formula & symmetry & case & functional & cell volume per atom [Å^3/atom] & measured \\
\hline
AlIn$_{3}$O$_{6}$ & R$\bar{3}$ & - & TM & 12.0 & - \\
Cs2SeI4 & I4/mmm & +1.5% biaxial strain in the (001) plane & DFT (PBEsol) & 50.3 & - \\
MgRhZr$_{2}$ & P4mm & - & r2SCAN meta-GGA & 19.7 & - \\
FeCr2S4 & C2/m & -2.4% biaxial strain in the (001) plane & SevenNet-0 (machine-learned potential) & 13.4 & unstrained FeCr2S4 (Fd-3m): volume = 17.85 Å³/atom (diffraction) \\
NiPdTi$_{4}$ & P4/mmm & - & vdW-DF3-opt2 & 15.0 & - \\
LiSbSr & P$\bar{6}$m2 & - & AM05 & 28.2 & LiSbSr (Pnma): volume = 27.29 Å³/atom (diffraction) \\
CPbSi & Imm2 & - & rMS-RPBEl & 19.1 & - \\
Ta3W5 & Im-3m & - & OFR2 & 16.4 & - \\
AgPdTa & Ama2 & - & DFT (PBEsol) & 15.9 & - \\
Cl$_{4}$CuLi$_{3}$ & R3m & - & PET-OMat-S (machine-learned potential) & 20.5 & - \\
AsCsLi$_{2}$ & Pmmn & - & r2SCAN meta-GGA & 26.9 & - \\
PdSb$_{2}$Ti$_{6}$ & P$\bar{6}$2m & - & PET-OMAD-S (machine-learned potential) & 17.5 & - \\